Calculated properties

At the SevenNet-l3i5 (machine-learned potential) level, La₂PtGa [Amm2] shows a mean atomic volume of 26.6 Å^3/atom.
At the DFT-PBEsol level, Cs6H4IBr [C2/m] shows a mean atomic volume of 37.1 Å^3/atom.
At the DFT (LDA) level, Mg4GeSe5 [I4/m] shows a mean atomic volume of 20.1 Å^3/atom.
At the DFT (r2SCAN) level, Au₂Cu₂In [C2/m] shows a mean atomic volume of 15.9 Å^3/atom.
At the rSCAN level, LaPd₂Ga [R-3m] shows a mean atomic volume of 20.7 Å^3/atom.
According to hybrid DFT (HSE06), Y₂O₂Te (yttrium oxytelluride) [I4/mmm] (uniaxial strain ε = +1.6% along [100]) has a mean atomic volume of 19.2 Å^3/atom.
At the hybrid DFT (HSE06) level, Ba₆S₅Te [C2/m] shows a mean atomic volume of 34.6 Å^3/atom.
At the hybrid DFT (HSE06) level, Ag₂AuGaF₆ [C2/m] shows a mean atomic volume of 15.0 Å^3/atom.
At the vdW-DF3-opt2 level, NbPd₂ [C2/m] shows a mean atomic volume of 15.6 Å^3/atom.
At the PET-OMat-S (machine-learned potential) level, AgHg₂InSeS₃ [Cm] shows a mean atomic volume of 27.0 Å^3/atom.
At the r²SCAN+D3(BJ)-ATM level, Hf₂PtS₅Se [P3m1] (uniaxial strain ε = +2% along [1-100]) shows a mean atomic volume of 22.0 Å^3/atom.
At the DFT (r2SCAN) level, BaCaIn₂N₂ [Imma] shows a mean atomic volume of 21.3 Å^3/atom.
At the DFT (LDA) level, B2 NiMn [Pm-3m] (uniaxial strain ε = +0.8% along [110]) shows a mean atomic volume of 11.4 Å^3/atom. Experimentally, unstrained NiMn (Pm-3m) has a volume of 13.23 Å³/atom (diffraction).
According to DFT-PBEsol, SrMgZn₅ [I-4m2] has a mean atomic volume of 18.0 Å^3/atom.
At the r²SCAN+D3(BJ) level, 3R-MoSe2 [R3m] (-0.8% uniaxial strain along [0001]) shows a mean atomic volume of 20.3 Å^3/atom.
At the TM level, Ti2IrAl3 [R-3m] shows a mean atomic volume of 15.2 Å^3/atom.
At the DFT (r2SCAN) level, BeCdZn₂Se₄ [Cm] shows a mean atomic volume of 22.7 Å^3/atom.
According to TM, Ba₄Co₂Ag₂CN [I4/mmm] has a mean atomic volume of 23.7 Å^3/atom.
At the DFT (LDA) level, stibnite antimony trisulfide (ε_biax = +3% in the (001) plane) shows a mean atomic volume of 23.6 Å^3/atom. Experimentally, unstrained Sb2S3 (Pnma) has a volume of 24.38 Å³/atom (293 K, diffraction).
At the hybrid DFT (HSE06) level, Nb₂WAu₂ [I4/mmm] shows a mean atomic volume of 17.0 Å^3/atom.
At the DFT (LDA) level, Sr₂IrH₅ [I4mm] (uniaxial strain ε = +2.4% along [001]) shows a mean atomic volume of 13.2 Å^3/atom.
According to r²SCAN+D3(BJ)-ATM, Al5As4Sb [I-4m2] has a mean atomic volume of 23.8 Å^3/atom.
According to SevenNet-0 (machine-learned potential), Sr₆Ag₃AlSn₂ [C2] (uniaxial strain ε = +2% along [001]) has a mean atomic volume of 34.6 Å^3/atom.
According to PET-OMat-S+D3(BJ) (machine-learned potential), Ag2CO3 [P21/m] (+1.5% biaxial strain in the (010) plane) has a mean atomic volume of 12.8 Å^3/atom. In experiments on unstrained Ag2CO3 (P21/m), the volume is 12.57 Å³/atom (diffraction).